According to r²SCANh, anatase (titanium(IV) oxide) (remark: without LO-TO splitting) has an ω$_{max}$(Γ) of 642 cm-1. Measurements on it find a highest zone-centre phonon of 639 cm⁻¹ (anatase, powder, Raman).

At the DFT (PBEsol) level, cubic perovskite KMnF3 (Pm-3m) shows a C$_{33}$ of 120 GPa, a C$_{44}$ of 23.2 GPa and a C$_{66}$ of 23.2 GPa. Measurements on it find a C44 of 25.6 GPa (perovskite, single crystal, 298 K, Brillouin light scattering).

According to r²SCANh, NaCl-type thorium(IV) carbide has a volume of 19.3 Å³/atom.

According to OFR2, bcc Fe (Im-3m) has an a of 2.797 angstrom. Experimentally, it has a = 2.87 Å (α).

According to AM05, K$_2$AgVS$_4$ (Fddd, no. 70) has an a of 5.705 angstrom, a unit-cell parameter b of 13.131 angstrom and a c-axis lattice parameter of 22.586 angstrom. In experiments on K2AgVS4 (Fddd), a = 5.807, b = 12.939, c = 22.296 Å (diffraction, on the paper's own axes).

According to vdW-DF2, strontium metatantalate (Pnma, no. 62) has an a of 11.315 angstrom, a unit-cell parameter b of 7.783 angstrom and a c-axis lattice parameter of 5.743 angstrom. Experiment gives SrTa2O6 (Pnma) a = 11.013, b = 7.632, c = 5.621 Å (diffraction, on the paper's own axes).

At the revPBE+D3 level, PdGa (P2$_1$3, no. 198) shows a volume of 14.4 Å³/atom. In the lab, it shows a volume of 14.68 Å³/atom (295 K, diffraction).

According to vdW-DF-cx, brownmillerite Sr$_2$Co$_2$O$_5$ (Ima2, no. 46) has a volume of 12.8 Å³/atom. When it is measured, the volume is 13.36 Å³/atom (diffraction).

At the AM05 level, stibnite antimony(III) sulfide shows a longitudinal sound speed c$_l$ of 2.87 km/s, a transverse sound velocity v$_t$ of 1.69 km/s and a Debye temperature θ$_D$ of 177 K. Measurements on Sb2S3 (Pnma) find a Debye temperature of 310 K (orthorhombic).

At the r²SCAN+D4 level, LaAuSb$_2$ (P4/nmm, no. 129) shows an a of 4.438 angstrom and a c-axis lattice parameter of 10.624 angstrom. Experimentally, it has a = 4.436, c = 10.432 Å (diffraction).

According to r²SCANh, Ba2B6O9(OH)4 (P21) (on the r2SCAN structure) has a calculated band gap E$_g$ of 6.96 eV.

At the DFT-LDA level, full-Heusler Ni$_2$HfSn shows a volume of 14.4 Å³/atom. When it is measured, the volume is 15.19 Å³/atom (diffraction).

At the DFT (PBEsol) level, Tl$_2$Hg$_3$Se$_4$ (C2/c, no. 15) shows an a of 11.937 angstrom, a unit-cell parameter b of 6.950 angstrom, a c-axis lattice parameter of 13.183 angstrom and an angle β between lattice vectors a and c of 116.78 degrees.

At the r²SCAN+rVV10 level, YCo$_3$B$_2$ (P6/mmm, no. 191) shows a formation enthalpy of -0.42 eV/atom.

At the LAK level, calcia shows a longitudinal sound speed c$_l$ of 8.21 km/s, a transverse sound velocity v$_t$ of 4.95 km/s and a Debye temperature θ$_D$ of 677 K. In the lab, it shows a longitudinal speed of sound of 8.211 km/s (rock salt, 298 K, Hill average of single-crystal constants, pulse ultrasonics), a transverse speed of sound of 4.92 km/s (298 K) and a Debye temperature of 654 K (lime, from elastic constants).

According to MS2, PtHg$_2$ (P4/mmm, no. 123) has a longitudinal sound speed c$_l$ of 3.20 km/s, a transverse sound velocity v$_t$ of 1.47 km/s and a Debye temperature θ$_D$ of 173 K. Measurements on PtHg2 (P4/mmm) find a Debye temperature of 167 K (tetragonal, from recoil-free fraction, two-phase HgPt + Hg2Pt sample, 199Hg Mössbauer spectroscopy).

At the HSE06 hybrid DFT level, RbPb$_2$Br$_5$ (I4/mcm, no. 140) shows a volume of 34.5 Å³/atom. Measurements on RbPb2Br5 (I4/mcm) find a volume of 32.05 Å³/atom (diffraction).

According to PBE0, rubidium hexafluorozirconate (P$\bar{3}$m1, no. 164) (remark: without LO-TO splitting) has an ω$_{max}$(Γ) of 579 cm-1.

According to rVV10, cubic Laves phase LaRu$_2$ has a net magnetic moment μ of 0.00 μB per atom.

At the DFT-LDA level, PbFeO(BO$_3$) (Pnma, no. 62) shows an isotropic shear modulus of 66.2 GPa, an aggregate Young's modulus of 168 GPa, a Poisson's ratio of a randomly oriented polycrystal of 0.273, a C$_{11}$ of 142 GPa, a C$_{12}$ of 71.6 GPa and a C$_{13}$ of 114 GPa.

At the LAK level, calcium boride (Pm$\bar{3}$m, no. 221) shows a C$_{33}$ of 459 GPa, a C$_{44}$ of 45.0 GPa and a C$_{66}$ of 45.0 GPa.

According to r²SCAN+D3, rock-salt SrS (Fm-3m) has a Γ-point TO mode frequency of 191 cm-1. In experiments on it, the zone-centre TO phonon is 194 cm⁻¹ (NaCl type).

At the vdW-DF2 level, La$_5$Si$_3$ (I4/mcm, no. 140) shows a volume of 30.4 Å³/atom. In experiments on it, the volume is 28.05 Å³/atom (diffraction).

At the r²SCANh level, rock-salt CoO (Fm-3m) (remark: without LO-TO splitting) shows an ω$_{max}$(Γ) of 358 cm-1. When CoO (Fm-3m) is measured, the highest zone-centre phonon is 363.1 cm⁻¹ (distorted rocksalt, antiferromagnetic, single crystal, 8 K, infrared reflectivity).

At the optB86b-vdW level, Na$_3$Li(SO$_4$)$_2$·6H$_2$O (R3c, no. 161) shows a formation enthalpy of -1.43 eV/atom.

According to HSE06 hybrid DFT, spinel cadmium dichromium tetraoxide (geometry optimized at the r²SCAN-D4 level) (remark: on the structure from r²SCAN+D4, of the electrons alone, at long wavelengths) has a RI of 2.11 and a Δn of 0.000.

According to evGW0, BaSnS2 (P21/c) (on the r2SCAN+rVV10 structure) has a calculated band gap E$_g$ of 2.92 eV. When it is measured, the band gap is 2.4 eV (monoclinic).

According to r²SCAN+D3, Th3P4-type La$_3$Se$_4$ has a volume of 26.4 Å³/atom. In experiments on it, the volume is 26.45 Å³/atom (diffraction).

According to optB86b-vdW, NaInTe$_2$ (I4/mcm, no. 140) has an a of 8.269 angstrom and a c-axis lattice parameter of 7.198 angstrom. In the lab, it shows a = 8.33 Å.

At the PBE+U level, wulfenite (lead molybdenum oxide) (remark: the highest polar mode's) shows a Γ-point TO mode frequency of 743 cm-1.

At the revPBE level, Heusler Cu$_2$MnIn shows a site-resolved spin magnetic moment of Mn of 3.75 μB.

At the PBE0 level, GdCd$_4$O(BO$_3$)$_3$ (Cm, no. 8) (remark: in its own antiferromagnetic order) shows a net magnetic moment μ of 0.00 μB per atom.